formula & symmetry & case & method & remark & result & observed \\
\hline
HgSbP (001) surface & No. 5 & - & r2SCAN+rVV10 & - & surface energy 0.44 J/m² & - \\
AlFeKH6 & No. 149 & element: Al, hole: whole & r2SCAN, with a whole hole & - & first inflection of the Al K edge with a whole hole 1560.7 eV; first peak of the Al K edge with a whole hole 1561.2 eV; cross-section at the first peak of the Al K edge with a whole hole 0.139 Mb; tallest peak of the Al K edge with a whole hole 1566.1 eV & - \\
PtLa2Ge3 (21-31) surface & No. 191 & - & r2SCAN meta-GGA & - & surface energy 1.06 J/m² & - \\
In2ZnGeN4 & No. 121 & - & r2SCAN meta-GGA & - & net moment 0.00 μB per atom & - \\
AlGa2AsSe3 & No. 8 & - & AFQMC on cohesion (with the RPA's size correction) & - & cohesive energy by AFQMC 3.634 eV per atom; share of the cohesive energy that comes from correlation 42 % & - \\
SrLaZnRuO6 & Pc & - & r2SCAN meta-GGA & - & density 6.56 g/cm³; energy above competing phases -12 meV/atom; cohesive energy 5.43 eV/atom & - \\
F & Cmce & (113) surface & r2SCAN+rVV10 & - & surface energy 0.12 J/m² & - \\
AgCoF5 & C2/c & - & HSE06 hybrid DFT & - & net moment 0.00 μB per atom & - \\
GaNiTa4 (001) surface & No. 125 & NSP calculation & r2SCAN meta-GGA & - & surface energy 2.58 J/m² & - \\
ZrGeO4 & I41/a & - & r2SCAN, at 300 K with vibrations & - & volume at 300 K with vibrations by r2SCAN 10.57 Å³ per atom & volume 10.41 Å³/atom (diffraction) \\
FeBa2O3Br & No. 129 & - & r2SCAN+U+rVV10 & - & bulk modulus 59 GPa & - \\
BeCs2O2 (011) surface & No. 14 & - & r2SCAN meta-GGA & - & surface energy 0.17 J/m² & - \\
Co7Ti & No. 225 & - & r2SCAN meta-GGA & - & bulk modulus 192 GPa & - \\
rosiaite (lead metaantimonate) & - & - & AFQMC on cohesion (against r2SCAN) & - & correction by AFQMC to the cohesive energy 0.03 eV per atom & - \\
2H-tungsten ditelluride & No. 194 & - & r2SCAN+rVV10 & - & bulk modulus 41 GPa & - \\
Ga2CdGeN4 & No. 121 & - & r2SCAN meta-GGA & - & density 6.48 g/cm³; energy above competing phases 47 meV/atom; cohesive energy 4.06 eV/atom & - \\
Al3BaSi (110) surface & No. 107 & - & r2SCAN meta-GGA & - & surface energy 0.80 J/m² & - \\
Ti8C3N4 & C2/m & - & r2SCAN meta-GGA & - & net moment 0.00 μB per atom & - \\
Ni7Ca2 & No. 166 & - & r2SCAN meta-GGA & - & energy of formation -0.10 eV per atom & - \\
CrTi10Sb5 & No. 97 & - & r2SCAN meta-GGA & - & largest atomic moment 2.60 μB; magnetisation 0.00 T; size of the spin polarisation at Fermi level 0.00 %; lead of parallel spins over the best other order -52 meV per magnetic atom & - \\
SnLaCa2Si & No. 63 & NSP calculation & r2SCAN+rVV10 & - & energy of formation -0.61 eV per atom & - \\
L10 NiCo (201) surface & No. 123 & - & r2SCAN meta-GGA & - & work function 4.65 eV & - \\
Al2Te2Se & No. 44 & - & AFQMC on the volume (against r2SCAN+rVV10) & - & correction by AFQMC to the volume -0.6 % & - \\
layered alpha-lithium aluminate & - & - & HSE06 hybrid DFT & - & computed least direct gap 8.53 eV & - \\
Ca2As & I4/mmm & (110) surface & r2SCAN meta-GGA & - & ionization potential 2.06 eV & - \\
scheelite-type ZnCaF4 & - & - & AFQMC on cohesion (with the RPA's size correction) & - & cohesive energy by AFQMC 4.503 eV per atom; share of the cohesive energy that comes from correlation 24 % & - \\
LiCoAsO4 & Pnma & - & r2SCAN+U & - & largest atomic moment 2.61 μB; magnetisation 0.00 T; lead of parallel spins over the best other order -13 meV per magnetic atom & - \\
Pd3Mg4 & No. 148 & - & r2SCAN meta-GGA & - & volume 16.4 Å³ per atom & - \\
hexagonal cesium magnesium chloride & - & - & r2SCAN+U & - & computed least direct gap 6.09 eV & band gap 8.5 eV \\
Cr5Sr5O14 & No. 166 & - & a test of r2SCAN+U's magnetic order (no splitting calculated) & not an altermagnet & mean altermagnetic splitting in HSE06 0.000 eV & - \\
Os2Nb2La & No. 139 & - & r2SCAN+rVV10 & - & shear modulus 37.5 GPa; Young's modulus 105 GPa & - \\
chalcopyrite silver aluminum telluride & - & - & AMSET (on r2SCAN's bands) & - & mobility of electrons in the cell 608.6 cm²/(V s); mobility of holes in the cell 89.6 cm²/(V s) & - \\